DFT results

## pyrite-type CdSe$_{2}$
an optimally tuned hybrid with spin-orbit coupling results
calculated band gap: 1.69 eV

## tetragonal BeZn$_{3}$Cd$_{8}$Mg$_{4}$Te$_{16}$ in I$\bar{4}$, no. 82
HSEsol results
calculated band gap: 2.16 eV

## triclinic TaSc$_{7}$B$_{24}$O$_{48}$ in P1, no. 1
r2SCAN meta-GGA results
calculated band gap: 0.88 eV

## monoclinic Mg$_{2}$HgSe$_{3}$ (magnesium mercury selenide) in Cc, no. 9
HSE06 hybrid DFT results
calculated band gap: 2.20 eV

## alpha-zinc thioaluminate
G0W0 with spin-orbit coupling results
calculated band gap: 3.97 eV
experiment: band gap 3.42 eV (spinel)

## orthorhombic SrNb$_{6}$O$_{16}$ (strontium niobium oxide) in Amm2, no. 38
HSE06 hybrid DFT results
calculated band gap: 3.14 eV

## Ga2TeS2 in I41md
HSE06 hybrid DFT results
calculated band gap: 3.01 eV

## orthorhombic ScHfGaGe$_{3}$ (scandium hafnium gallium germanide) in Amm2, no. 38
r2SCAN meta-GGA results
calculated band gap: 0.00 eV

## trigonal BiSiTe$_{3}$ in P$\bar{3}$1m, no. 162
G0W0 with spin-orbit coupling results
calculated band gap: 0.62 eV
experiment: BiSiTe3 (R-3): band gap 0.25 eV (infrared absorption edge)

## Föppl-structure lithium peroxide
HSE06 hybrid DFT results
calculated band gap: 4.40 eV
experiment: optical gap 3.0 eV (powder, 295 K, UV/Vis diffuse reflectance)

## RuSi4P4 in P1
HSE06 hybrid DFT results
calculated band gap: 2.22 eV
experiment: optical gap 1.9 eV (at an unstated temperature, by diffuse reflectance)

## tetragonal CuZnGaSe$_{3}$ (copper zinc gallium selenide) in I$\bar{4}$2d, no. 122
HSE06 hybrid DFT results
calculated band gap: 1.55 eV

## tetragonal Li$_{2}$MgSnSe$_{4}$ (lithium magnesium tin selenide) in I$\bar{4}$, no. 82
HSE06 hybrid DFT results
calculated band gap: 2.81 eV
experiment: Li2MgSnSe4 (orthorhombic): band gap 2.62 eV

## Nb3Sb3Te4 in I-42m
HSE06 hybrid DFT results
calculated band gap: 0.00 eV

## tetragonal ordered Mg$_{0.5}$Hg$_{0.25}$Cd$_{0.25}$S in P$\bar{4}$m2, no. 115
DD-r²SCANH with spin-orbit coupling results
calculated band gap: 3.13 eV

## Ta3NbSe2 in P4mm
r²SCAN+rVV10 results
calculated band gap: 0.00 eV

## palmierite-type strontium orthophosphate
an optimally tuned hybrid with spin-orbit coupling results
calculated band gap: 9.10 eV

## Cd3Se2S in Cc
HSE06 hybrid DFT results
calculated band gap: 1.65 eV

## C6O3N6 in P63/m
r²SCAN+rVV10 results
calculated band gap: 4.31 eV

## monoclinic Al$_{2}$MgGeN$_{4}$ in Pc, no. 7
HSE06 hybrid DFT results
calculated band gap: 4.61 eV

## monoclinic Ag$_{2}$SiS$_{3}$ in P2$_{1}$/c, no. 14
HSE06 hybrid DFT results
calculated band gap: 2.54 eV

## Ni2MnTe3 in P21/m
r²SCAN+rVV10 results
calculated band gap: 0.00 eV

## orthorhombic tricobalt boride in Pnma, no. 62
r2SCAN meta-GGA results
calculated band gap: 0.00 eV
experiment: band gap 0 eV (a metal, no gap)

## orthorhombic ordered Mg$_{0.125}$Zn$_{0.875}$Sn$_{2}$O$_{5}$ in Fmm2, no. 42
r²SCANh results
calculated band gap: 2.67 eV

## tetragonal SrMgO$_{2}$ (strontium magnesium oxide) in P4/mmm, no. 123
HSE06 hybrid DFT results
calculated band gap: 3.40 eV

## orthorhombic Ag$_{3}$AsSe$_{4}$ in Pmn2$_{1}$, no. 31
r²SCAN+rVV10 results
calculated band gap: 0.31 eV

## tetragonal Cu$_{8}$Si (copper silicide) in I4/mmm, no. 139
revTPSS results
calculated band gap: 0.00 eV

## Sb2F7 in P21/m
HSE06 hybrid DFT results
calculated band gap: 5.35 eV

## trigonal Ba$_{3}$P$_{6}$O$_{6}$N$_{8}$ in P$\bar{3}$, no. 147
r²SCAN+rVV10 results
calculated band gap: 5.11 eV

## tetragonal lithium aluminum selenide in I$\bar{4}$2d, no. 122
HSE06 hybrid DFT results
calculated band gap: 3.97 eV
experiment: LiAlSe2 (Pna21): band gap 3.6 eV (powder, optical band gap)

## orthorhombic Sr$_{2}$BeO$_{3}$ (strontium beryllium oxide) in Cmce, no. 64
HSE06 hybrid DFT results
calculated band gap: 5.51 eV

## Hf3PdN in Cmcm
HSE06 hybrid DFT results
calculated band gap: 0.00 eV